Calculated properties

[rev-vdW-DF2] BiSI (bismuth thioiodide) [P4/nmm]: energy of formation = -0.32 eV/atom; vs experimental value: BiSI (Pnma): formation enthalpy -120 kJ/mol, or -0.42 eV per atom (at 298 K, by electromotive force measurements)
[PBEsol, from the optical spectrum] PtAlGe [Pnma], wavelength: 633, thickness: 10: plasma energy of the free electrons = 5.74 eV
[a learned potential, on a structure that the potential relaxed and DFT didn't] BaPbF₆ (barium hexafluoroplumbate(IV)) [P4₂/m]: volume by a learned potential, on a structure that it relaxed and DFT didn't = 14.94 Å³ per atom, formation energy by a learned potential, on a structure that it relaxed and DFT didn't = -2.808 eV per atom, energy above rivals by a learned potential, on a structure that it relaxed and DFT didn't = 58 meV per atom; vs experimental value: BaPbF6 (R-3m): volume 15.08 Å³/atom (diffraction)
[r²SCAN+D4] SiAsCl2 [C2/m]: volume = 26.3 Å³/atom
[DFT (PBEsol)] KZnAs [P6₃/mmc]: energy of formation = -0.45 eV/atom
[r2SCAN meta-GGA] NaBaP [P4/nmm]: net moment = 0.00 μB/atom
[r²SCAN+rVV10] TlI₃ (thallous triiodide) [C2/m]: calculated band gap = 1.04 eV
[r2SCAN meta-GGA] CaScCo₄Si₄ [P4/mmm]: net moment = 0.00 μB/atom